First-principles data

formula & symmetry & system & method & remark & result & observed \\
\hline
PbZn$_{2}$O$_{3}$ & Immm & - & WC & doubtful & hole eff. mass (directional harmonic avg.) 0.899 m₀ & - \\
chalcopyrite CdSiAs2 & I-42d & +1% uniaxial strain along [001] & HSE06 & - & theoretical direct band gap 1.479 eV; hole eff. mass (directional harmonic avg.) 0.184 m₀; strain energy per atom 0.360 meV atom⁻¹; uniaxial stress σ (positive in tension) 0.545 GPa & unstrained CdSiAs2 (I-42d): band gap = 1.6 eV \\
Al$_{2}$PoTe$_{2}$ & Imm2 & - & rMGGAC & - & theoretical VBM–CBM gap 1.22 eV & - \\
LaY$_{2}$ScP$_{4}$ & Imma & - & r²SCAN & - & first-shell Sc bond distance (max.) 2.858 Å & - \\